Calculated properties

Within r2SCAN+D3(BJ), Zr3PtSe8 [P-3m1] (at 1.5 GPa) (remark: doubtful: the gap is so narrow that the bands may be crossed or inverted) is found to have a calculated band gap of 0.04 eV.
PdNi5B6 [Cm] was studied in hybrid DFT (HSE06), where its calculated band gap equals 0.00 eV.
MnSr2I6 [P-31m] was studied in hybrid DFT (HSE06), where its calculated band gap equals 4.12 eV.
Within TM, beta-beryllium nitride (-1.2% biaxial strain in the (0001) plane) is found to have a calculated band gap of 3.28 eV. In experiments on Be3N2 (Ia-3), the band gap is 3.8 eV (film, ellipsometry).
CdMnFr2BrCl5 [Cm] was studied in hybrid DFT (HSE06), where its calculated band gap equals 4.41 eV.
Within hybrid DFT (HSE06), Zn3Ba2 [Immm] is found to have a calculated band gap of 0.00 eV.
Within GFN1-xTB (tight binding), TiNbSe4 [P2/m] (remark: doubtful: it relaxed to a cell whose proportions differ from the given one's by over 8%) is found to have a calculated band gap of 0.00 eV.
Within PBEsol+DMFT, In2MoZr3C2 [P3m1] is found to have a calculated band gap of 0.00 eV.
CdB2O4 (cadmium metaborate) [Cccm] (+0.8% uniaxial strain along [100]) was studied in PBEsol0+SOC, where its calculated band gap equals 5.57 eV.
Within hybrid DFT (HSE06), Zn4Cd2MgO7 [Cm] (-1% biaxial strain in the (001) plane) is found to have a calculated band gap of 2.28 eV.
GaInSeS [Pm] was studied in r2SCAN+SOC, where its calculated band gap equals 0.95 eV.
Within r2SCAN+rVV10, Sc4GeO8 [C2/m] is found to have a calculated band gap of 4.01 eV.
Hf3PbO8 [Immm] (-3% biaxial strain in the (001) plane) was studied in rev-vdW-DF2, where its calculated band gap equals 1.64 eV.
Ni3Si [I4/mmm] was studied in AM05, where its calculated band gap equals 0.00 eV. Experiment gives Ni3Si (Pm-3m) a band gap of 0 eV (metallic, no gap).
GaPO4 [I-4] (+0.5% uniaxial strain along [110]) was studied in DSH, where its calculated band gap equals 9.85 eV. Experimentally, unstrained GaPO4 (P3121) has a band gap of 7.1 eV.
TiNbMn2 [P4/mmm] was studied in r2SCAN+rVV10, where its calculated band gap equals 0.00 eV.
Within HISS, ZrGaSi [P-6m2] is found to have a calculated band gap of 0.00 eV.
Cd2SeTe [I-42d] was studied in PBE0, where its calculated band gap equals 2.00 eV.
Within hybrid DFT (HSE06), Hg4Se3Te [Amm2] is found to have a calculated band gap of 0.00 eV.
Within HISS, CrSnO2 [P63/mmc] (+1.5% biaxial strain in the (11-20) plane, other dimensions held) is found to have a calculated band gap of 0.00 eV.
TiHf2SiC4 [P3m1] was studied in PBE0, where its calculated band gap equals 2.30 eV.
Zn2CdMg2Se5 [R3m] was studied in DD-RSH-CAM+SOC, where its calculated band gap equals 2.72 eV.
c-boron arsenide (+1% uniaxial strain along [001]) was studied in evGW0@r2SCAN, where its calculated band gap equals 1.93 eV. As measured, unstrained BAs (cubic (zinc blende), F-43m) has a band gap of 1.82 eV (single crystal, 300 K, UV-visible absorption).
Within SCAN0, TiLaNO2 [I2_12_12_1] is found to have a calculated band gap of 3.21 eV.